Within GGA-PBE, Pd₂Pt₄Ge₃ (Amm2) is found to have a volume of 15.8 Å³/atom.

YHf₃ (Imm2) was studied in GGA-PBEsol, where its volume equals 23.2 Å³/atom.

WMoVS₆ (Cm) was studied in rev-vdW-DF2, where its volume equals 17.4 Å³/atom.

Ag₂GeO₃ (Pmmn) was studied in PET-OMAD-S (machine-learned potential), where its volume equals 13.5 Å³/atom.

Within MACE-MPA-0+D3(BJ) (machine-learned potential), Bi3SbSe2Te4 (Pm) is found to have a volume of 31.6 Å³/atom.

Measurements on Sn (Fd-3m) find a volume of 34.19 Å³/atom (diffraction). alpha-Sn was studied in DFT-LDA, where its volume equals 34.3 Å³/atom.

ordered GaSb₀.₇₅As₀.₂₅ (P-43m) was studied in GGA-PBEsol, where its volume equals 27.2 Å³/atom.

Within GGA-PBE, LiAgO (I4/mmm) is found to have a volume of 13.7 Å³/atom.

GaAl₂AsSb₂ (Imm2) was studied in PET-MAD-S 1.6 (machine-learned potential), where its volume equals 27.1 Å³/atom.

ordered Rb₀.₅K₀.₅Cl (P4/mmm) was studied in GGA-PBE, where its volume equals 35.2 Å³/atom.

When TaC (Fm-3m) is measured, the volume is 11.04 Å³/atom (diffraction). Within GGA-PBE, TaC (P6₃mc) is found to have a volume of 14.1 Å³/atom.

SnSSe (Cm) was studied in PBE+D3(BJ), where its volume equals 24.0 Å³/atom.

Within PET-OMat-S (machine-learned potential), Mn₃Ga (P-6m2) is found to have a volume of 11.8 Å³/atom.

BaZrAl₄Si₂Ge₂ (P2/m) was studied in GGA-PBE, where its volume equals 21.5 Å³/atom.

TiTaCo6 (P4/mmm) was studied in GGA-PBEsol, where its volume equals 11.2 Å³/atom.

In₂GaAlSb₄ (Cm) was studied in PET-OMAD-S+D3(BJ) (machine-learned potential), where its volume equals 30.4 Å³/atom.

ordered Ge₀.₅Si₀.₅O₂ (Pc) was studied in GGA-PBEsol, where its volume equals 15.3 Å³/atom.

Within PET-OMAD-S (machine-learned potential), ordered Ta₀.₅Nb₀.₅C (P4/mmm) is found to have a volume of 11.0 Å³/atom.

Al3GaAs4 (P-43m) was studied in GGA-PBEsol, where its volume equals 22.9 Å³/atom.

Zn2SO (P4/mmm) was studied in GGA-PBEsol, where its volume equals 12.9 Å³/atom.

In experiments on BiSCl (Pnma), the volume is 25.79 Å³/atom (diffraction). demicheleite-(Cl) (BiSCl) (Pnma) was studied in PBE+D3(BJ), where its volume equals 25.3 Å³/atom.

NaAg₃Ge₂S₆ (P1) was studied in r2SCAN meta-GGA, where its volume equals 22.9 Å³/atom.

Within r2SCAN meta-GGA, In₆P₂Sb₃As (Pmm2) is found to have a volume of 30.8 Å³/atom.

Within PET-OMat-S (machine-learned potential), AgIn (P-6m2) is found to have a volume of 21.5 Å³/atom.